DFT results

crystal	symmetry	system	functional	average volume per atom [Å^3/atom]	expt.
Pb2Ga2Te5	Cm	-	DFT-PBE	36	-
15R-SiC	R3m	ε_biax = -0.75% in the (0001) plane	PET-OMat-S (machine-learned potential)	10	unstrained SiC (P3m1): volume = 10.34 Å³/atom (diffraction)
HgMnSe2	P3m1	-	DFT-PBEsol	27	-
TiV2NbSi8	Pmm2	-1% biaxial strain in the (001) plane	DFT-PBE	14	-
γ-Li3VO4	-	ε_[001] = -1.5%, uniaxial	DFT-r2SCAN	11	unstrained Li3VO4 (Pmn21): volume = 10.65 Å³/atom (diffraction)
AlN	Fm-3m	ε_biax = -1.6% in the (111) plane	PBE+D2	8	unstrained AlN (P63mc): volume = 10.43 Å³/atom (diffraction)
PbCdSeTe	R3m	at 2 GPa	DFT-PBE	28	-
InGaNAs	P3m1	ε_[11-20] = +1.2%, uniaxial	MACE-MPA-0 (machine-learned potential)	20	-
NaLaTi2O6	Fm-3m	-	DFT-PBE	12	-
Nb4MnC2S4	P2/m	ε_[100] = +3%, uniaxial	DFT-PBEsol	14	-
LiBaAs	P-6m2	-	DFT-PBEsol	26	-
HfSnO4	P-4m2	-	PET-OMAD-S (machine-learned potential)	11	-